DFT results

With DFT-PBEsol, we obtain for ordered Ge<sub>0.5</sub>Sn<sub>0.5</sub>Hf<sub>2</sub>C<sub>2</sub> (space group I-4) a V/N of 17.4 Å^3/atom.
Calculations on CsUF<sub>6</sub> (space group R-3) with DFT-PBEsol yield a V/N of 19.9 Å^3/atom. In the lab, it shows a volume of 19.58 Å³/atom (diffraction).
Calculations on Ir4CuNi3 (space group Amm2) with DFT-PBEsol yield a V/N of 12.6 Å^3/atom.
With PET-MAD-S 1.6 (machine-learned potential), we obtain for BaYAs (space group I4/mmm) a V/N of 31.3 Å^3/atom.
With DFT-r2SCAN, we obtain for CePtSi (space group I4<sub>1</sub>md) (under 3 GPa) a V/N of 20.3 Å^3/atom.
Calculations on Sn<sub>2</sub>InN (space group R3m) with DFT-r2SCAN yield a V/N of 21.2 Å^3/atom.
With DFT-PBEsol, we obtain for Pt<sub>6</sub>CuSb (space group P4/mmm) (P4/mmm-ordered, unlike-pair fraction 33%) a V/N of 15.3 Å^3/atom.
With DFT-HSE06, we obtain for Ba<sub>4</sub>Pt (space group Pm-3m) (-0.75% (001) biaxial strain) a V/N of 52.3 Å^3/atom.